First-principles data

compound	symmetry	case	functional	remark	result	expt.
hexagonal HfWS₄	P6̄m2	-	rVV10	-	average DOS within approximately ±0.2 eV of the Fermi level 0.231 states/eV per atom	-
rhombohedral BeK₄As₂	R3̄m	-	DFT (r2SCAN)	-	static dielectric constant 8	-
orthorhombic Ta₂TiB₄	Immm	-	PET-OMAD-S (machine-learned potential)	-	ΔEf -1.0 eV/atom	-
trigonal In₄P₂AsSb	P3m1	-	DFT-PBEsol	-	mean atomic volume 28 Å^3/atom	-
rhombohedral InRh	R3̄m	-	DFT (r2SCAN)	-	mean atomic volume 17 Å^3/atom	InRh (Pm-3m): volume = 16.32 Å³/atom (diffraction)
SrAuH3	R3m	-	DFT (LDA)	doubtful: it relaxed to a cell whose proportions differ from the given one's by over 8%	bulk modulus B 42 GPa	-
hexagonal Cu₂TaW	P6̄m2	-	PET-OMAD-S (machine-learned potential)	-	ΔEf 0.3 eV/atom	-
tetragonal Ru₃Nb₂Ti	P4/mmm	-	DFT-PBEsol	-	average DOS within approximately ±0.2 eV of the Fermi level 0.949 states/eV per atom; GH 76.64 GPa; VRH-averaged elastic modulus E 208.5 GPa; c11 358.8 GPa; c12 172.6 GPa; c13 211.9 GPa	-
tetragonal PtBa₃O₄	I4/mmm	under biaxial strain of -1% in the (001) plane	BEEF-vdW	-	mean atomic volume 19 Å^3/atom	-
cubic SnNi₄SiO₈	F4̄3m	at p = 8 GPa	TM	-	max. atomic spin moment ms 1.617 μ_B	-
CsN3	R-3m	-	mBJ	doubtful	orientationally averaged effective hole mass (harmonic average) 3.561 m₀	-
rhombohedral Ti₃Te₂Se	R32	-	PET-OMat-S (machine-learned potential)	-	c44 87.54 GPa; Hill-averaged Poisson ratio 0.227; polycrystalline P-wave velocity 5.261 km/s; shear sound speed (polycrystalline) 3.127 km/s; ΘD (elastic) 379.2 K	-
NiPSe3	C2/m	+3.6% biaxial strain in the (001) plane, other dimensions held	optB86b-vdW	not the ground state	calculated electronic band gap 0.0 eV	unstrained NiPSe3 (C2/m): optical gap = 1.2 eV
tetragonal Pd₃Sc₂Mg	P4/mmm	-	DFT (r2SCAN)	-	mean atomic volume 17 Å^3/atom	-
CrB-type NbB	Cmcm	+1.5% biaxial strain in the (010) plane	optB86b-vdW	-	mean atomic volume 12 Å^3/atom	unstrained NbB (Cmcm): volume = 11.39 Å³/atom (diffraction)
monoclinic Hf₂GeS₄Se₂	Cm	-1.5% uniaxial deformation along [010], cell otherwise fixed	HSE06+D3(BJ)	-	calculated electronic band gap 0.8 eV	-
tetragonal RuLaSi₃	I4mm	-	HSE12s	-	calculated electronic band gap 0.0 eV	band gap = 0 eV (a metal, no gap)
trigonal Pt₂Hf₂Se₇Te	P3m1	-	rVV10	-	bulk modulus B 40 GPa	-
rhombohedral silicon phosphide	R3m	-	hybrid DFT (HSE06)	-	calculated electronic band gap 0.9 eV	SiP (Cmc21): band gap = 1.71 eV
BaCaF2	R-3m	-	DFT (LDA)	-	ΔEf -3.1 eV/atom	-
orthorhombic K₄IBrCl₂F₄	Amm2	under biaxial strain of -4.5% in the (001) plane	DFT-PBEsol	-	ΔE vs. the undeformed cell 8.416 meV atom⁻¹; mean biaxial stress (tension positive) -1.305 GPa	-
rhombohedral PdBa₂Ge	R3m	-	DFT (r2SCAN)	-	resistivity–mean free path product in the basal plane 33.10 10⁻¹⁶ Ω m²; ρ0λ along c 94.17 10⁻¹⁶ Ω m²	-
tetragonal Ga₂CuTi₂Zr	I4/mmm	-	BEEF-vdW	-	ΔEf -0.3 eV/atom	-
rhombohedral Zn₆CdSe₇	R3m	-	DFT-PBEsol	-	orientationally averaged effective hole mass (harmonic average) 0.336 m₀; GH 25.93 GPa; VRH-averaged elastic modulus E 68.33 GPa; c11 102.3 GPa; c12 43.92 GPa	-